Computed values

Task: estimate the r2SCAN result for the (010) Al₂GeSiO₇ surface (Cm) (7.8 Å thin film).
Answer: calculated lowest direct bandgap 3.698 eV

Q: What does HSE06 give for the (112̄0) ordered Ge₀.₇₅Si₀.₂₅ surface (P3m1) (film thickness: 11.9 Å, termination: H)?
A: The calculated lowest direct bandgap is 1.796 eV.

Q: What does LDA give for a sheet of 2H-WS2 (P63/mmc) (5 layers)?
A: The calculated lowest direct bandgap is 1.824 eV.
As measured, bulk WS2 (P63/mmc) has a smallest direct gap of 1.98 eV (300 K, A exciton transition energy, exciton binding not added).

Q: What does HSE06 give for the (110) surface of AlN (Fm-3m) (4.3 Å film)?
A: The calculated lowest direct bandgap is 0.826 eV.
As measured, AlN (F-43m) has a smallest direct gap of 5.93 eV (film, spectroscopic ellipsometry).

Q: What does r2SCAN give for β-Si3N4 (P63/m)?
A: The calculated lowest direct bandgap is 5.179 eV.
Experimentally, Si3N4 (γ, spinel, Fd-3m) has a band gap of 5.05 eV (direct).

Q: What does HSEsol give for TlIn₂P₃ (P3m1)?
A: The calculated lowest direct bandgap is 0.589 eV.

Task: estimate the HSE03 result for PtPdSe4 (P21/c).
Answer: calculated lowest direct bandgap 1.193 eV

Task: estimate the PBEsol+D3 result for a (112̄0) surface slab of KO₃Br (about 12 Å thick, with sulfur in place of the outermost oxygen).
Answer: calculated lowest direct bandgap 3.227 eV

Q: What does HSE06@PBE give for a sheet of ZrMo2O8 (P-3m1) (1 layer)?
A: The calculated lowest direct bandgap is 5.192 eV.

Task: estimate the HSE06 result for Nowotny–Juza LiCdAs.
Answer: calculated lowest direct bandgap 0.596 eV

Task: estimate the HSE06@PBE result for the (110) HfSnS₄ surface (Imma) (5.1 Å thin film).
Answer: calculated lowest direct bandgap 2.213 eV

Task: estimate the HSE06@PBE result for the (112̄0) TlInS₂-II surface (3.8 Å thin film).
Answer: calculated lowest direct bandgap 2.541 eV
Experimentally, bulk TlInS2 (monoclinic layered, C2/c) has a smallest direct gap of 2.28 eV (300 K, optical measurements).